[PBEsol] V2Ru3Sb (space group P-3m1) (remark: the magnetic order is undecided): maximum local moment m_max = 0.38 Bohr magnetons, magnetization = 0.14 T, Fermi-level spin polarization magnitude = 35 %, energy of the lowest non-ferromagnetic order relative to the ferromagnetic state = 2 meV per magnetic atom
[r2SCAN] BiIr2O6 (space group P-31m): maximum local moment m_max = 0.55 Bohr magnetons, magnetization = 0.00 T, energy of the lowest non-ferromagnetic order relative to the ferromagnetic state = -24 meV per magnetic atom
[PBEsol] CrAl15C12 (space group R3m) (remark: the magnetic order is undecided): maximum local moment m_max = 1.82 Bohr magnetons, magnetization = 0.10 T, Fermi-level spin polarization magnitude = 55 %, energy of the lowest non-ferromagnetic order relative to the ferromagnetic state = 2 meV per magnetic atom
[r2SCAN+rVV10] NpPd2Sb (space group P63/mmc) (remark: the magnetic order is undecided): maximum local moment m_max = 3.71 Bohr magnetons, magnetization = 0.56 T, Fermi-level spin polarization magnitude = 37 %
[r2SCAN] Co4Ni3Pd (space group Amm2): maximum local moment m_max = 2.10 Bohr magnetons, magnetization = 1.34 T, Fermi-level spin polarization magnitude = 52 %, energy of the lowest non-ferromagnetic order relative to the ferromagnetic state = 95 meV per magnetic atom
[r2SCAN] CrB2 (space group P63/mmc) (remark: the magnetic order is undecided): maximum local moment m_max = 0.27 Bohr magnetons, magnetization = 0.00 T, Fermi-level spin polarization magnitude = 0.00 %, energy of the lowest non-ferromagnetic order relative to the ferromagnetic state = -3 meV per magnetic atom [observed: CrB2 (P6/mmm): ordered moment 0.5 μB (for Cr, in a cycloidal order, by neutron scattering, on a very thin sample)]
[r2SCAN+U] Mn4O5(OH)3 (space group P-1) (remark: the magnetic order is undecided): maximum local moment m_max = 3.31 Bohr magnetons, magnetization = 0.00 T, energy of the lowest non-ferromagnetic order relative to the ferromagnetic state = -15.4 meV per magnetic atom
[r2SCAN+U] NiSc3O6 (space group Pa-3): maximum local moment m_max = 1.72 Bohr magnetons, magnetization = 0.00 T, energy of the lowest non-ferromagnetic order relative to the ferromagnetic state = -1 meV per magnetic atom
[r2SCAN+rVV10] Ge3MoSe6 (space group P2/c): maximum local moment m_max = 1.47 Bohr magnetons, magnetization = 0.00 T, Fermi-level spin polarization magnitude = 0.00 %, energy of the lowest non-ferromagnetic order relative to the ferromagnetic state = -170 meV per magnetic atom
[r2SCAN] CaV4CoInSi (space group Pmm2) (remark: the magnetic order is undecided): maximum local moment m_max = 1.94 Bohr magnetons, magnetization = 0.09 T, Fermi-level spin polarization magnitude = 3 %, energy of the lowest non-ferromagnetic order relative to the ferromagnetic state = 0.0 meV per magnetic atom
[r2SCAN] Mn3Co (space group Immm) (remark: the magnetic order is undecided): maximum local moment m_max = 3.49 Bohr magnetons, magnetization = 0.00 T, Fermi-level spin polarization magnitude = 0.00 %, energy of the lowest non-ferromagnetic order relative to the ferromagnetic state = -215 meV per magnetic atom
[r2SCAN] MnScO3 (space group Cm): maximum local moment m_max = 3.11 Bohr magnetons, magnetization = 0.00 T, energy of the lowest non-ferromagnetic order relative to the ferromagnetic state = -58.9 meV per magnetic atom [observed: MnScO3 (hexagonal, P63cm): ordered moment 4 μB (for Mn, 4.2 K, approximate)]
[r2SCAN+rVV10] BiIr2O7 (space group Pmm2) (remark: the magnetic order is undecided): maximum local moment m_max = 0.58 Bohr magnetons, magnetization = 0.10 T, Fermi-level spin polarization magnitude = 94 %, energy of the lowest non-ferromagnetic order relative to the ferromagnetic state = -114 meV per magnetic atom
[r2SCAN] Mn3InAl5 (space group Amm2): maximum local moment m_max = 3.79 Bohr magnetons, magnetization = 0.11 T, Fermi-level spin polarization magnitude = 15 %, energy of the lowest non-ferromagnetic order relative to the ferromagnetic state = -29 meV per magnetic atom
[r2SCAN] ScFe (space group Pm-3m): maximum local moment m_max = 2.68 Bohr magnetons, magnetization = 0.51 T, Fermi-level spin polarization magnitude = 64 %, energy of the lowest non-ferromagnetic order relative to the ferromagnetic state = 19.3 meV per magnetic atom
[r2SCAN+U] NiCr3O6 (space group Ia-3): maximum local moment m_max = 2.27 Bohr magnetons, magnetization = 0.71 T, Fermi-level spin polarization magnitude = 100 %, energy of the lowest non-ferromagnetic order relative to the ferromagnetic state = -9 meV per magnetic atom
[r2SCAN+U+rVV10] VSbO4Se (space group P21): maximum local moment m_max = 1.54 Bohr magnetons, magnetization = 0.00 T, energy of the lowest non-ferromagnetic order relative to the ferromagnetic state = -4 meV per magnetic atom
[r2SCAN+U] Sr3MnO5 (space group Immm): maximum local moment m_max = 2.57 Bohr magnetons, magnetization = 0.00 T, energy of the lowest non-ferromagnetic order relative to the ferromagnetic state = -44 meV per magnetic atom
[r2SCAN+U] Cu3MnO4 (space group P-43m): maximum local moment m_max = 3.12 Bohr magnetons, magnetization = 0.25 T, Fermi-level spin polarization magnitude = 100 %, energy of the lowest non-ferromagnetic order relative to the ferromagnetic state = 158 meV per magnetic atom
[r2SCAN] Ni3(PO4)2 (space group P21/c): maximum local moment m_max = 1.70 Bohr magnetons, magnetization = 0.00 T, energy of the lowest non-ferromagnetic order relative to the ferromagnetic state = -10 meV per magnetic atom
[r2SCAN] Li2Mn3Ga2Te8 (space group F222): maximum local moment m_max = 4.31 Bohr magnetons, magnetization = 0.00 T, energy of the lowest non-ferromagnetic order relative to the ferromagnetic state = -11.8 meV per magnetic atom
[r2SCAN+rVV10] Co3TiS5 (space group Cm): maximum local moment m_max = 1.93 Bohr magnetons, magnetization = 0.00 T, Fermi-level spin polarization magnitude = 0.00 %, energy of the lowest non-ferromagnetic order relative to the ferromagnetic state = -136 meV per magnetic atom
[r2SCAN] MnCoAl2 (space group Imma): maximum local moment m_max = 3.26 Bohr magnetons, magnetization = 0.00 T, Fermi-level spin polarization magnitude = 0.00 %, energy of the lowest non-ferromagnetic order relative to the ferromagnetic state = -25.2 meV per magnetic atom
[r2SCAN+rVV10] NiAu4S3 (space group Pm) (remark: the magnetic order is undecided): maximum local moment m_max = 0.30 Bohr magnetons, magnetization = 0.00 T, Fermi-level spin polarization magnitude = 4 %, energy of the lowest non-ferromagnetic order relative to the ferromagnetic state = -11 meV per magnetic atom
[PBEsol] MnFeB2 (space group I41md): maximum local moment m_max = 1.67 Bohr magnetons, magnetization = 1.20 T, Fermi-level spin polarization magnitude = 31 %, energy of the lowest non-ferromagnetic order relative to the ferromagnetic state = 6 meV per magnetic atom [observed: MnFeB2 (alloy, Pnma): saturation moment per atom 0.6816 μB (magnetometry)]
[HSE06+D3] Ti2SeS2 (space group C2/m) (remark: the magnetic order is undecided): maximum local moment m_max = 0.46 Bohr magnetons, magnetization = 0.01 T, energy of the lowest non-ferromagnetic order relative to the ferromagnetic state = -12 meV per magnetic atom
[r2SCAN+U] MgSn2VO6 (space group R3): maximum local moment m_max = 2.25 Bohr magnetons, magnetization = 0.00 T, energy of the lowest non-ferromagnetic order relative to the ferromagnetic state = -2 meV per magnetic atom
[r2SCAN] Li4AgO3 (space group Pmmm) (remark: the magnetic order is undecided): maximum local moment m_max = 0.43 Bohr magnetons, magnetization = 0.15 T
[r2SCAN] Mn2ZnAs2 (space group P42/nmc): maximum local moment m_max = 3.94 Bohr magnetons, magnetization = 0.00 T, energy of the lowest non-ferromagnetic order relative to the ferromagnetic state = -424.8 meV per magnetic atom
[r2SCAN] Ca4ScV3O12 (space group Ia-3): maximum local moment m_max = 0.48 Bohr magnetons, magnetization = 0.09 T, Fermi-level spin polarization magnitude = 100 %, energy of the lowest non-ferromagnetic order relative to the ferromagnetic state = 8 meV per magnetic atom
[r2SCAN+U] FeVO4 (space group Pc): maximum local moment m_max = 3.80 Bohr magnetons, magnetization = 0.00 T, energy of the lowest non-ferromagnetic order relative to the ferromagnetic state = -221 meV per magnetic atom [observed: FeVO4 (P-1): ordered moment 4.51 μB (for Fe, the largest of three sites, along the ellipse's major axis, at 2 K, by neutron diffraction)]
[r2SCAN+U+rVV10] CoSnO4 (space group Pbcn): maximum local moment m_max = 0.97 Bohr magnetons, magnetization = 0.00 T, energy of the lowest non-ferromagnetic order relative to the ferromagnetic state = -12 meV per magnetic atom